First-principles data

GGA-PBE predicts that Ti6Fe7Ga8Al8 (Fm-3m, No. 225) has a calculated gap between filled and empty bands at the mesh's k-points, which can be wider than the band gap (0 if under 0.1 eV) of 0.00 eV.
HSEsol gives InSc2N3 (P-3m1, No. 164) a calculated band gap of 2.08 eV.
PET-OMat-S (machine-learned potential) gives Ag5PS4I2 (Amm2, No. 38) a bulk modulus of 32 GPa.
r²SCAN predicts that Ge2ZrTiO6 (Pmm2) has a calculated smallest direct gap of 2.447 eV.
SevenNet-0 (machine-learned potential) predicts that CaZnO2 (P-4m2, No. 115) (remark: doubtful: the cell is unstable against strain in DFT) has an elastic constant C11 of 154.3 GPa, an elastic constant C12 of 161.4 GPa, an elastic constant C13 of 69.87 GPa, an elastic constant C33 of 41.24 GPa and an elastic constant C44 of 21.89 GPa.
DFT-LDA predicts that Al2BiPO8 (P222, No. 16) has a calculated band gap of 1.40 eV.
GGA-PBE gives MgAl2As2 (R-3m, No. 166) a bulk modulus of 60 GPa.
r2SCAN+D3(BJ) predicts that Hf2ZrTiSe8 (P-3m1, No. 164) (biaxially strained by +1.2% in the (0001) plane) has a strain normal to the (0001) plane of -0.583 %.
RPBE gives HfSiO4 (hafnium orthosilicate) (P2, No. 3) ([001]–[010] shear strain: +3%) (remark: doubtful) a mean electron mass of 1.91 electron masses.
GW (G0W0@PBE) predicts that Mg2ZnO3 (P-3m1, No. 164) (-3.6% uniaxial deformation along [0001], cell otherwise fixed) has a calculated smallest direct gap of 5.218 eV.
GGA-PBEsol gives CoAg (P-6m2, No. 187) ((10-10)-layered antiferromagnetic order) a volume of 13.7 Å³ per atom.
GGA-PBE predicts that Cr20Mn3P6 (Fm-3m) has an energy of formation of -0.14 eV per atom.
PET-OMAD-S (machine-learned potential) gives LiCuIn2Te4 (I-4, No. 82) an energy of formation of -0.39 eV per atom.
optB86b-vdW gives IrNi2Si6 (Immm, No. 71) a density of states within about 0.2 eV of the Fermi level of 0.166 states/eV per atom.
GGA-PBEsol gives Cd4ZnS3Se2 (R3m, No. 160) (biaxially strained by +2.4% in the (0001) plane) a hole mass (harmonic mean over directions) of 0.238 m_e, an energy relative to the unstrained cell of 7.632 meV/atom and a mean in-plane stress, positive in tension of 2.175 GPa.
GGA-PBEsol predicts that La2MnAlO6 (P4/mmm, No. 123) has a density of states within about 0.2 eV of the Fermi level of 0.224 states/eV per atom and a largest spin moment on one atom of 2.992 μB.
PBE+U gives orthorhombic GdTiO3 a volume of 12.0 Å³ per atom.
PET-OMat-S+D3(BJ) (machine-learned potential) gives W3MoS4Se4 (Pmm2) (-1% biaxial strain in the (010) plane) a volume of 18.4 Å³ per atom.
PET-OMat-S (machine-learned potential) predicts that TaGeC2 (P3m1) has a shear modulus (Hill average) of 73.59 GPa, a Young's modulus (Hill average) of 193.8 GPa, an elastic constant C11 of 290.8 GPa, an elastic constant C12 of 97.34 GPa, an elastic constant C13 of 119.5 GPa and an elastic constant C33 of 345.0 GPa.
DFT-LDA predicts that a sheet of TaWSe4 has a density of states within about 0.2 eV of the Fermi level of 0.567 states/eV per atom.
GGA-PBEsol gives Nb (niobium metal) (pressurized to 6 GPa) a density of states within about 0.2 eV of the Fermi level of 1.440 states/eV per atom, a mean Fermi velocity of 5.876 10⁵ m/s, a Drude plasma energy (mean over directions) of 9.692 eV and a resistivity times mean free path, ρλ (mean over directions) of 3.742 10⁻¹⁶ Ω m². When Nb (Im-3m) at ambient pressure is measured, the plasma energy is 7.91 eV (from infrared Drude fit, optical) and the product of resistivity and mean free path is 3.72 10⁻¹⁶ Ω m² (the material constant of Mayadas et al.).
HSE predicts that a 2D form of WSeTe (biaxial in-plane strain ε = +4.5%) (remark: doubtful) has an electron affinity of 3.85 eV.
PBE+D3(BJ) gives BiSbTe3 (R3m, No. 160) (-4.5% uniaxial deformation along [11-20], cell otherwise fixed) an energy relative to the unstrained cell of 18.71 meV/atom and a uniaxial stress, positive in tension of -4.043 GPa.
CHGNet 0.3.0 (machine-learned potential) gives Li2SbNbO6 (R-3, No. 148) an elastic constant C44 of 82.34 GPa, a Poisson's ratio (Hill average) of 0.269, a longitudinal speed of sound in a polycrystal of 6.733 km/s, a transverse speed of sound in a polycrystal of 3.785 km/s and an elastic Debye temperature of 564.2 K.
vdW-DF-cx predicts that rhombohedral LaGaO3 (R-3c) (started as R-3c) has a volume of 11.9 Å³ per atom. Measurements on it find a volume of 11.91 Å³/atom (diffraction).
PBE0@PBE predicts that MgCdTe2 (P3m1, No. 156) (-1.5% axial strain in the [11-20] direction) has a calculated band gap of 2.89 eV.
PET-MAD-S 1.6 (machine-learned potential) gives SnO2 (stannic oxide) (P4_2/nmc, No. 137) (remark: doubtful: the cell is unstable against strain in DFT) an elastic constant C11 of 286.1 GPa, an elastic constant C12 of 278.5 GPa, an elastic constant C13 of 78.31 GPa, an elastic constant C33 of 213.0 GPa and an elastic constant C44 of -39.32 GPa.
r²SCAN predicts that MgCdZn2O4 (P3m1, No. 156) (P3m1 ordering, 30% unlike pairs) (remark: doubtful: it includes the strain energy of another functional's geometry) has an energy relative to the P3m1 order with 20% unlike pairs of -5.034 meV/atom.
DFT-LDA predicts that ilmenite TiNiO3 (R-3, No. 148) has a largest spin moment on one atom of 0.000 μB. In the lab, TiNiO3 (R-3) shows an ordered moment of 2.25 μB (powder, for Ni, neutron diffraction).
SevenNet-l3i5+D3(BJ) (machine-learned potential) predicts that NaZnBO3 (C2/c) has a lowest optical phonon at the zone centre (negative if imaginary) of -52.97 cm⁻¹.
GGA-PBE predicts that GaAl2N3 (Cm, No. 8) has a calculated smallest direct gap of 3.149 eV. Experimentally, GaAl2N3 (alloy, P63mc) has a band gap of 4.87 eV (film, optical transmittance and reflectance).
LDA (VWN) gives 1T-hafnium(IV) telluride a density of states within about 0.2 eV of the Fermi level of 0.288 states/eV per atom and a mean Fermi velocity of 4.274 10⁵ m/s.